First-principles data

At the r²SCAN level, the (021) face of orthorhombic Ca$_3$Ag$_2$Sn$_3$ intermetallic (space group Cmcm, orthorhombic) shows a γ$_{surf}$ of 0.79 J/m2. According to r²SCAN, the (10-13) face of hexagonal ScHf intermetallic (space group P-6m2, hexagonal) has a γ$_{surf}$ of 1.69 J/m2. According to HSE06, monoclinic ScGaO$_3$ (scandium gallium oxide) (space group C2/m, monoclinic) (temperature: 300) has a lattice thermal conductivity along the c axis at 300 K (BTE, HSE06) of 18.99 W/m-K. According to r²SCAN, monoclinic ScAl$_3$N$_4$ (scandium aluminum nitride) (space group Cm, monoclinic) has a mean atomic volume of 11.3 Å3/atom. At the PBEsol+U, on the structure from r²SCAN+U, of the electrons alone, at long wavelengths level, trigonal MnNbCl$_6$ (manganese niobium chloride) (space group P-31c, trigonal) shows a Δn of 0.197 and a refraction index of 1.874. According to r²SCAN, with independent particles, gamma-TiCu (space group P4/nmm, tetragonal) has a k$_{film}$(248 nm) of 2.50 and a thin-film refractive index (n) at λ = 248 nm of 2.02. At the HSE06+D3 level, BiSe2 (space group C2/m) (temperature: 300) shows a lattice thermal conductivity along the c axis at 300 K (BTE, HSE06) of 0.83 W/m-K. At the r²SCAN level, the (130) surface of CsAlTiO4 (space group Imm2) shows a γ$_{surf}$ of 0.94 J/m2. According to r²SCAN, Hf$_2$InC MAX phase has a formation energy per atom of -0.82 eV atom⁻¹. According to r²SCAN+rVV10, from the optical spectrum, tetragonal Mn$_2$Pd$_6$Cu intermetallic (space group P4$_2$/mnm, tetragonal) has a plasma frequency of the Drude term of 4.03 eV. According to r²SCAN+rVV10, the (310) face of tetragonal Th$_2$Rh$_2$Cd intermetallic (space group P4/mbm, tetragonal) has a γ$_{surf}$ of 1.54 J/m2. According to r²SCAN+rVV10, orthorhombic InAlSeS$_2$ (space group Cmc2$_1$, orthorhombic) has a r2SCAN BTE mean free path Λ$_{50}$ at 50% thermal conductivity accumulation at 300 K of 70.5 nm. According to HSE06 with spin-orbit coupling where it matters, over all directions, hexagonal Sn$_5$W$_8$O$_{22}$ (tin tungsten oxide) (space group P6$_3$/m, hexagonal) has an electron effective mass m* of 4.68 m₀. According to Ziman's formula (on r²SCAN's electron-phonon coupling, with PBEsol's spin-orbit correction), Sn3Te (space group P4/mmm) has a r2SCAN phonon-limited temperature coefficient of resistivity α at 300 K with any correction for spin-orbit coupling of 0.342 % per K. At the r²SCAN level, Sc2Sn2O7 (space group P21/c) shows a magnetization M of 0.00 Bohr magnetons per atom. At the r²SCAN level, orthorhombic Sr$_3$Fe$_2$O$_5$ (strontium iron oxide) (space group Immm, orthorhombic) shows a D$_{calc}$ of 5.22 g/cm³, a signed distance to the hull of all other phases (positive above) of 49 meV per atom and an E$_{coh}$ of 5.28 eV atom⁻¹. According to r²SCAN, tetragonal Fe$_3$B$_2$ (iron boride) (space group P4/mbm, tetragonal) has a formation energy per atom of -0.26 eV atom⁻¹. According to r²SCAN, tetragonal MgCdSn$_2$P$_4$ (magnesium cadmium tin phosphide) (space group I-4, tetragonal) has a D$_{calc}$ of 4.10 g/cm³, a signed distance to the hull of all other phases (positive above) of -1 meV per atom and an E$_{coh}$ of 3.15 eV atom⁻¹. According to r²SCAN, Na5Sn2 (space group R-3m) has an incompressibility of 21 GPa. According to r²SCAN, the (11-22) surface of Sc5MgGa3 (space group P63/mcm) has a WF of 3.67 eV. According to HSE06, ReAlGe (space group P4/nmm) has a theoretical E$_{gap}$ of 0.75 eV. According to r²SCAN+rVV10, orthorhombic K$_2$SnO$_3$ (potassium tin oxide) (space group Pnma, orthorhombic) has a magnetization M of 0.00 Bohr magnetons per atom. Measurements on SrBi2O6 (P-31m) find a volume of 15.77 Å³/atom (diffraction). At the r²SCAN level, trigonal SrBi$_2$O$_6$ (strontium bismuth oxide) (space group P-31m, trigonal) shows a mean atomic volume of 16.1 Å3/atom. At the r²SCAN level, cubic Sc$_3$Al$_5$O$_{12}$ (scandium aluminum oxide) (space group Ia-3d, cubic) shows a mean atomic volume of 9.9 Å3/atom.